According to HSE06+D3, BaCd2Sb2 (barium cadmium antimonide) in Pnma has a volume of 29.9 Å³ per atom.
At the DFT-HSE06 level, YSc3O6 (yttrium scandium oxide) in Ia-3 shows a volume of 12.6 Å³ per atom.
According to optB86b-vdW, HfO8S2 in P-3m1 has a volume of 13.1 Å³ per atom.
According to DFT-r2SCAN, Hf6TaN7 (hafnium tantalum nitride) in R-3 has a volume of 11.4 Å³ per atom.
At the DFT-r2SCAN level, PbHfSiO5 in P-1 shows a volume of 13.3 Å³ per atom.
According to r²SCAN+rVV10, Y3BiMgSe3 (yttrium bismuth magnesium selenide) in P4/mmm has a volume of 25.3 Å³ per atom.
At the DFT-r2SCAN level, Co3B (cobalt boride) in Pnma shows a volume of 9.2 Å³ per atom. When it is measured, the volume is 9.54 Å³/atom (diffraction).
At the DFT-PBEsol level, GaGeLiO6Ti in R3 shows a volume of 9.7 Å³ per atom.
According to r²SCAN+rVV10, BaCeP2 in Fd-3m has a volume of 28.7 Å³ per atom.
At the r²SCAN+D4 level, Si2Te3 in R-3m shows a volume of 26.3 Å³ per atom.
According to r²SCAN+rVV10, Mg2Ni3Ge in P63/mmc has a volume of 13.2 Å³ per atom.
According to r²SCAN+U, B2CrO6Zn in R-3 has a volume of 8.8 Å³ per atom.